| compound | symmetry | case | expt. | theory | remark | result |
|---|---|---|---|---|---|---|
| ordered In0.2Ga0.4Al0.4As | #8 | - | - | r2SCAN | - | volume 24 Å3/atom |
| AlB7N8 | #44 | - | - | r2SCAN+D3(BJ) | - | theoretical minimum direct band gap 3.251 eV |
| NaBaZrBiO6 | #216 | +2.4% biaxial strain in the (001) plane | - | SCAN | - | theoretical minimum direct band gap 1.149 eV |
| NiSi (nickel monosilicide) | #198 | on the lattice of RuSi | - | PBE | - | average nearest-neighbor distance 2.393 Å; average distance from the Ni site to its 13 nearest neighbors 2.709 Å |
| NiFe2 | #164 | - | - | PBEsol | - | magnetization M 1.9 μB/atom |
| TaW2Mo3N6 | #156 | +1.5% biaxial strain in the (11-20) plane, other dimensions held | - | PBEsol | - | average nearest-neighbor distance 1.999 Å; d_min(Mo–first shell) 1.979 Å; maximum distance from Mo to its first-shell neighbors 2.071 Å |
| rock-salt ZnS | Fm-3m | - | ZnS (phase not stated): band gap 3.8 eV (298 K) | RPBE | - | theoretical energy band gap 0.0 eV |
| Cs4PbCl6 | R-3c | - | optical gap 4.32 eV (polycrystal, optical absorption) | PBE+D3(BJ) | - | theoretical minimum direct band gap 4.290 eV |
| NiFe | Pm-3m | - | NiFe (alloy, Fm-3m): saturation moment per atom 1.64 μB (magnetic induction) | optB88-vdW | - | magnetization M 1.7 μB/atom |
| FeCo3 | #221 | - | - | revPBE | - | theoretical energy band gap 0.0 eV |
| MoWO5 | #107 | at 3 GPa | - | r2SCAN | - | DOS near EF (about ±0.2 eV) 0.373 states/eV per atom |
| ordered Ge0.25Si0.75O2 | #81 | +1% uniaxial strain along [100] | - | PBEsol | - | electron band mass 0.60 m0 |
| Li3Ag | Fm-3m | - | - | PET-OMat-S (machine-learned potential) | without LO-TO splitting | highest Γ-point phonon frequency 353 1/cm |
| HgSe2 | #205 | - | - | LDA | - | DOS near EF (about ±0.4 eV) 0.230 states/eV per atom; shear modulus (VRH average) 5.89 GPa; Hill Young's modulus EH 17.11 GPa; stiffness matrix element C11 60.59 GPa; stiffness matrix element C12 59.28 GPa; stiffness matrix element C44 16.63 GPa |
| Ge4N4OS | Cm | -3% biaxial strain in the (001) plane | - | MACE-MPA-0 (machine-learned potential) | - | E_strained − E_unstrained 16.64 meV per atom; average of the two in-plane principal stresses (tension taken as positive) -6.315 GPa |
| FeCoPt | P3m1 | - | - | EAM (force field) | - | wavenumber of the lowest-lying optical phonon at the Brillouin zone centre (negative if imaginary) 75.55 1/cm |
| ordered Cd0.5Zn0.5Te | #156 | - | - | PBEsol | - | volume 31 Å3/atom |
| ordered W0.75Mo0.25S1.75Te0.25 | - | 2D form, -1.2% biaxial strain in its plane | - | PBE | - | E_strained − E_unstrained 4.662 meV per atom; avg. in-plane σ2D (tension > 0) -2.017 N/m |
| ZrTi2PdSi4 | #6 | +3% uniaxial strain along [010], other dimensions held | - | PBEsol | - | E_strained − E_unstrained 8.974 meV per atom; uniaxial stress (+ tensile, − compressive) 6.353 GPa |
| SrAl2TiO6 | #123 | - | - | PBE | doubtful: it includes the strain energy of another functional's geometry | formation enthalpy -2.5 eV/atom |
| C54 RuAl2 | - | +1% uniaxial strain along [100] | - | r2SCAN | - | maximum distance from Ru to its first-shell neighbors 2.740 Å; mean transverse strain ε_trans -0.194 % |
| MgZnO2 | R-3m | - | - | WC | - | volume 10 Å3/atom |
| ordered W0.5Mo0.5 | #65 | -4.5% biaxial strain in the (001) plane, other dimensions held | - | PET-OMat-S (machine-learned potential) | without LO-TO splitting | highest Γ-point phonon frequency 280 1/cm |
| ZrSn3S6Te2 | #8 | +1.2% biaxial strain in the (001) plane | - | PBE | - | unit cell dimension a 13.33 Å; length of lattice vector b 8.225 Å; c-axis length 7.292 Å; volumetric mass density 4.420 g/cm^3; average nearest-neighbor distance 2.639 Å; d_min(Zr–first shell) 2.523 Å |
| BaAl2PbO6 | #155 | at 4.5 GPa | - | PBE | - | unit cell dimension a 5.415 Å; c-axis length 13.42 Å; volumetric mass density 7.230 g/cm^3; average nearest-neighbor distance 2.027 Å; average distance from the Pb site to its 3 nearest neighbors 2.226 Å |
| B4 magnesium oxide | - | +1.5% shear strain between [11-20] and [1-100] | unstrained MgO (Fm-3m): band gap 7.8 eV (direct) | mBJ | - | theoretical energy band gap 5.7 eV |
| Ta2InSnS4 | #187 | +0.75% uniaxial strain along [0001] | - | PBEsol | - | volume 21 Å3/atom |
| BaTi3O6 | #123 | - | - | PBEsol | - | magnetization M 0.2 μB/atom |
| ordered Sn0.5Ge0.5O2 | #150 | at 2 GPa | - | r2SCAN | - | unit cell dimension a 5.231 Å; c-axis length 9.846 Å; volumetric mass density 3.635 g/cm^3; average nearest-neighbor distance 1.809 Å; d_min(O–first shell) 1.714 Å; maximum distance from O to its first-shell neighbors 1.937 Å |
| hexagonal FeGe | P6/mmm | spins ferromagnetic | FeGe (P213): volume 12.89 Å³/atom (diffraction) | PBEsol | - | volume 14 Å3/atom |
| Na4Cr4PAs3 | Pmm2 | - | - | PET-OMat-S (machine-learned potential) | - | wavenumber of the lowest-lying optical phonon at the Brillouin zone centre (negative if imaginary) 92.33 1/cm |
| YLaSi2O7 | #5 | - | - | SevenNet-0 (machine-learned potential) | - | formation enthalpy -3.3 eV/atom |